With rVV10, we obtain for CdSiSeTe2 in R3m, no. 160 (-2.4% biaxial strain in the (0001) plane) a volume of 26 Å³ per atom.
With PET-OMat-S (machine-learned potential), we obtain for VSi3C4 in P3m1, no. 156 a volume of 11 Å³ per atom.
With rev-vdW-DF2, we obtain for MoWS2Te2 in P3m1, no. 156 (-1.6% uniaxial strain along [1-100]) a volume of 21 Å³ per atom.
With PBE, we obtain for YLaMgO4 in I4mm, no. 107 a volume of 13 Å³ per atom.
With PBE+D3(BJ), we obtain for Pt2SSe3 in Cm (-0.8% biaxial strain in the (100) plane) a volume of 19 Å³ per atom.
With PBE, we obtain for VTa2O6 in Cmmm, no. 65 a volume of 12 Å³ per atom. Measurements on VTa2O6 (P42/mnm) find a volume of 11.05 Å³/atom (diffraction).
Calculations on magnesium germanium nitride in P3m1, no. 156 with r2SCAN yield a volume of 12 Å³ per atom.
With PBE, we obtain for Ga2Ag3Ni3 in Pmmm, no. 47 a volume of 14 Å³ per atom.
Calculations on NiO in F-43m with PBE (remark: doubtful) yield a volume of 11 Å³ per atom. In experiments on NiO (Fm-3m), the volume is 9.08 Å³/atom (diffraction).
With PBE, we obtain for CdZnCa4Li2 in R-3m, no. 166 a volume of 27 Å³ per atom.
Calculations on GaScS3 in P3m1, no. 156 (at 0.5 GPa) with MACE-MPA-0+D3(BJ) (machine-learned potential) yield a volume of 21 Å³ per atom.
Calculations on ZnMg3O4 in Pmm2, no. 25 (+0.75% biaxial strain in the (010) plane) with PBEsol yield a volume of 11 Å³ per atom.
With MACE-MPA-0 (machine-learned potential), we obtain for sodium metaniobate in Pm-3m, no. 221 a volume of 13 Å³ per atom. Measurements on NaNbO3 (Pm-3m) find a volume of 12.24 Å³/atom (diffraction).
With BLYP, we obtain for ZrNb2N3 in Immm (+2.4% biaxial strain in the (100) plane) a volume of 12 Å³ per atom.
Calculations on InSbSeTe2 in Imm2, no. 44 with PET-MAD-S 1.6 (machine-learned potential) yield a volume of 29 Å³ per atom.
Calculations on alpha-quartz silicon(IV) oxide in P3221, no. 154 with LAK yield a volume of 13 Å³ per atom. As measured, it has a volume of 12.56 Å³/atom (diffraction).
Calculations on B1 strontium monoxide with PBE+D3(BJ) yield a volume of 17 Å³ per atom. Experiment gives it a volume of 14.99 Å³/atom (diffraction).
With PET-OMAD-S (machine-learned potential), we obtain for VScBa2N4 in P4mm, no. 99 (-3.6% biaxial strain in the (100) plane) a volume of 15 Å³ per atom.
Calculations on HfSiO4 in P2 with MACE-MPA-0 (machine-learned potential) yield a volume of 19 Å³ per atom. Measurements on HfSiO4 (I41/amd) find a volume of 10.73 Å³/atom (diffraction).
Calculations on Nb2LiNaO6 in R3, no. 146 (+1.5% biaxial strain in the (11-20) plane) with PBEsol yield a volume of 12 Å³ per atom.
Calculations on Ba2BiTaO6 in C2/m (+1% biaxial strain in the (001) plane) with PBEsol yield a volume of 16 Å³ per atom.
Calculations on AlInSc3N5 in Cm, no. 8 (+3.6% biaxial strain in the (100) plane) with r2SCAN yield a volume of 12 Å³ per atom.
With GFN1-xTB (tight binding), we obtain for GaInP2 in P3m1, no. 156 (-1.6% biaxial strain in the (0001) plane) a volume of 24 Å³ per atom.
With MACE-MPA-0 (machine-learned potential), we obtain for LiNbO3-type manganese metatitanate (+1.5% biaxial strain in the (0001) plane) a volume of 12 Å³ per atom. Experimentally, unstrained MnTiO3 (R-3) has a volume of 10.89 Å³/atom (diffraction).
Calculations on BiCuSeO in P4/nmm (at 8 GPa) with PET-OMat-S+D3(BJ) (machine-learned potential) yield a volume of 16 Å³ per atom.
Calculations on GaInO3 in Cm, no. 8 (+0.8% uniaxial strain along [001]) with PBEsol yield a volume of 12 Å³ per atom. Measurements on unstrained GaInO3 (P63/mmc) find a volume of 11.42 Å³/atom (diffraction).
With PET-OMat-S (machine-learned potential), we obtain for SnSi3O8 in C2/m, no. 12 (+2% uniaxial strain along [010]) a volume of 9 Å³ per atom.
Calculations on Hg3Zr in Pm-3m, no. 221 with SCAN yield a volume of 21 Å³ per atom. As measured, Hg3Zr (Pm-3m) has a volume of 20.79 Å³/atom (diffraction).
Calculations on AlSrGe in P-6m2, no. 187 with MACE-MPA-0 (machine-learned potential) yield a volume of 26 Å³ per atom.
With GFN1-xTB (tight binding), we obtain for anti-CdI2-type dititanium monoxide (+1% biaxial strain in the (0001) plane) a volume of 13 Å³ per atom.
Calculations on rock-salt AgCl in Fm-3m with r2SCAN yield a volume of 21 Å³ per atom. Measurements on it find a volume of 21.33 Å³/atom (diffraction).
With MACE-MPA-0 (machine-learned potential), we obtain for Sn9Ge3O16 in C222 a volume of 16 Å³ per atom.